First-principles data

crystal & space group & functional & result & experiment \\
\hline
Hf7 O32 Sr16 W1 & #10 & PBE0 & mean atomic volume 15 Å³ per atom & - \\
Bi2 S2 Te1 & #166 & rev-vdW-DF2 & mean atomic volume 29 Å³ per atom & - \\
ilmenite ZnSnO3 & - & hybrid DFT (HSE06) & theoretical electronic band gap 3.4 eV & optical gap = 3.7 eV (at an unstated temperature, by optical absorption) \\
alpha-AlF3 & #167 & an optimally tuned hybrid (PBE-based) & theoretical lowest direct band gap minus fundamental band gap from the optimally tuned hybrid 0.00 eV; tuned percentage of short-range HF exchange 48.6 %; quadratic spread of the Wannier function used to tune the functional 0.52 Å² & - \\
Fe3Co9Al4 & Pm-3m & DFT (r2SCAN) & heat of formation -0.4 eV atom⁻¹ & - \\
Cl4 Hg1 Li2 & #227 & r2SCAN+rVV10 & crystallographic density D_x 3.94 g/cm3; energy above the convex hull of competing phases 24 meV/atom; cohesive energy per atom 2.87 eV atom⁻¹ & - \\
Ag2 Pt1 & #63 & r2SCAN+rVV10 & mean atomic volume 16 Å³ per atom & - \\
Pd7 Sr1 & #194 & DFT (r2SCAN) & crystallographic density D_x 10.50 g/cm3; cohesive energy per atom 3.97 eV atom⁻¹; N(E_F) 1.237 per eV per atom & - \\